Simulation summary

We ran PET-OMat-S (machine-learned potential) on O4 Pt1 W1 (P2/c) and found that its volume is 12.4 Å³/atom.
We ran SevenNet-l3i5+D3(BJ) (machine-learned potential) on Al1 As3 Ga2 (I$\bar{4}$m2) (ε_[110] = +2%, uniaxial) and found that its volume is 23.1 Å³/atom.
We ran DFT (PBEsol) on Pb1 S5 Sn4 (I4/mmm) (ε_[001] = -2%, uniaxial) and found that its volume is 23.7 Å³/atom.
When Co2 Ni1 Rh1 (R$\bar{3}$m) is calculated with DFT (PBEsol), the volume is 11.4 Å³/atom.
When ordered Si$_{0.5}$Ge$_{0.5}$ (Cm) is calculated with Tersoff (force field), the volume is 21.3 Å³/atom.
We ran PET-MAD-S 1.6+D3(BJ) (machine-learned potential) on Al1 Ga2 N3 (P3m1) and found that its volume is 11.0 Å³/atom.
We ran DFT (PBEsol) on ordered Sn$_{0.5}$Ge$_{0.5}$ (R3m) and found that its volume is 28.8 Å³/atom.
When As4 B1 Ga3 (R3m) is calculated with SevenNet-l3i5 (machine-learned potential), the volume is 21.2 Å³/atom.
When VTaO4 (P-4m2) is calculated with AM05, the volume is 9.8 Å³/atom.
We ran PET-MAD-S 1.6+D3(BJ) (machine-learned potential) on Cl3 In4 N3 (Cm) (biaxial ε$_{∥}$ = -1%, (001) plane) and found that its volume is 20.3 Å³/atom.
We ran SevenNet-0 (machine-learned potential) on ZnV$_{2}$O$_{6}$ (zinc metavanadate) (C2/m) (biaxial ε$_{∥}$ = +2.4%, (100) plane) and found that its volume is 13.9 Å³/atom. In the lab, unstrained ZnV2O6 (C2) shows a volume of 11.07 Å³/atom (diffraction).
We ran PBE+D3(BJ) on Re1 S4 Se4 V3 (P3m1) (4 GPa) and found that its volume is 16.6 Å³/atom.
When B2 YAu (Pm-3m) is calculated with rSCAN, the volume is 23.1 Å³/atom. In the lab, it shows a volume of 22.54 Å³/atom (diffraction).
We ran PET-OMat-S (machine-learned potential) on Na2CdGeO4 (I-4m2) (at 3 GPa) and found that its volume is 11.7 Å³/atom.
We ran PET-OMAD-S (machine-learned potential) on ordered AlP$_{0.25}$As$_{0.75}$ (Cc) and found that its volume is 22.2 Å³/atom.
When SiO2 (Imma) is calculated with DFT (PBEsol), the volume is 18.8 Å³/atom. Measurements on SiO2 (P3121) find a volume of 12.62 Å³/atom (diffraction).